| crystal | space group | theory | remark | result | lab value |
|---|---|---|---|---|---|
| CuF6In | R-3 | DFT-HSE06 | - | theoretical min. direct gap 4.06 eV | - |
| C7H6O2S5 | P21 | DFT-HSE06 | - | theoretical min. direct gap 3.02 eV; theoretical fundamental gap including spin–orbit effects 2.83 eV | - |
| LiTaO3 | Pnma | DFT-r2SCAN | - | theoretical min. direct gap 3.78 eV; theoretical fundamental gap including spin–orbit effects 3.67 eV | LiTaO3 (R3c): smallest direct gap = 4.9 eV (298 K), band gap = 4.53 eV (powder, diffuse reflectance) |
| C5H16CrN2O4 | P-1 | DFT-HSE06 | - | theoretical min. direct gap 4.73 eV; theoretical fundamental gap including spin–orbit effects 4.68 eV | - |
| BaBi2Mg2 | Fddd | r2SCAN+rVV10 | - | theoretical min. direct gap 0.60 eV; theoretical fundamental gap including spin–orbit effects 0.11 eV | - |
| Ba6Nb4O18Sn | R-3m | GW (G₀W₀@r2SCAN) | - | theoretical min. direct gap 5.19 eV; Z_VBM 0.76; Z(CBM) 0.79; theoretical fundamental gap including spin–orbit effects 5.17 eV; theoretical minimum direct band gap with spin-orbit coupling 5.17 eV | - |
| K3Po4Ta | I-43m | r2SCAN+rVV10 | - | theoretical min. direct gap 1.18 eV; theoretical fundamental gap including spin–orbit effects 0.71 eV; theoretical minimum direct band gap with spin-orbit coupling 0.71 eV | - |
| NbO12P3Sn | R3c | DFT-HSE06 | - | theoretical min. direct gap 4.75 eV; theoretical fundamental gap including spin–orbit effects 4.70 eV; theoretical minimum direct band gap with spin-orbit coupling 4.72 eV | - |
| HoNd2S6Tl3 | C2/m | r2SCAN+rVV10 | 4f levels left out | theoretical min. direct gap 2.25 eV; theoretical fundamental gap including spin–orbit effects 1.73 eV; theoretical minimum direct band gap with spin-orbit coupling 2.07 eV | - |
| Cu3F10Fr4 | C2/m | DFT-r2SCAN | - | theoretical min. direct gap 0.72 eV; theoretical fundamental gap including spin–orbit effects 0.71 eV | - |
| C13H19ClGeN2 | P-1 | DFT-HSE06 | - | theoretical min. direct gap 2.86 eV; theoretical fundamental gap including spin–orbit effects 2.86 eV | - |
| Sr2AuO2F | R-3m | DFT-HSE06 | - | theoretical min. direct gap 3.91 eV; theoretical fundamental gap including spin–orbit effects 3.72 eV; theoretical minimum direct band gap with spin-orbit coupling 3.74 eV | - |
| FeO7P2Pb | P21/c | DFT-HSE06 | - | theoretical min. direct gap 4.09 eV; theoretical fundamental gap including spin–orbit effects 3.74 eV | - |
| LiGa3I4 | I4/mmm | DFT-HSE06 | - | theoretical min. direct gap 1.65 eV; theoretical fundamental gap including spin–orbit effects 1.61 eV; theoretical minimum direct band gap with spin-orbit coupling 1.61 eV | - |
| KSe3Si | P-1 | r2SCAN+rVV10 | - | theoretical min. direct gap 1.97 eV | - |
| H12Li4N6Zn | C2221 | DFT-HSE06 | - | theoretical min. direct gap 4.39 eV; theoretical fundamental gap including spin–orbit effects 4.39 eV | - |
| CaCuNpSe3 | Cmcm | DFT-HSE06 | - | theoretical min. direct gap 1.41 eV | - |
| C2N4OY2 | C2/c | DFT-HSE06 | - | theoretical min. direct gap 4.93 eV; theoretical fundamental gap including spin–orbit effects 4.74 eV | - |
| C4H16B10 | C2/c | r2SCAN+rVV10 | - | theoretical min. direct gap 6.26 eV | - |
| C7H8BBrO3 | P-1 | DFT-HSE06 | - | theoretical min. direct gap 4.27 eV; theoretical fundamental gap including spin–orbit effects 4.23 eV | - |
| CrH8LaMg2 | P-3m1 | DFT-HSE06 | - | theoretical min. direct gap 1.95 eV | - |
| CdF8Li2Zr | I-4 | DFT-HSE06 | - | theoretical min. direct gap 8.28 eV; theoretical fundamental gap including spin–orbit effects 8.26 eV | - |
| CdCsSe2Tl | C2/m | r2SCAN+rVV10 | - | theoretical min. direct gap 2.06 eV; theoretical fundamental gap including spin–orbit effects 1.58 eV | - |
| Cu4F12Li3 | Im-3 | DFT-HSE06 | - | theoretical min. direct gap 1.00 eV | - |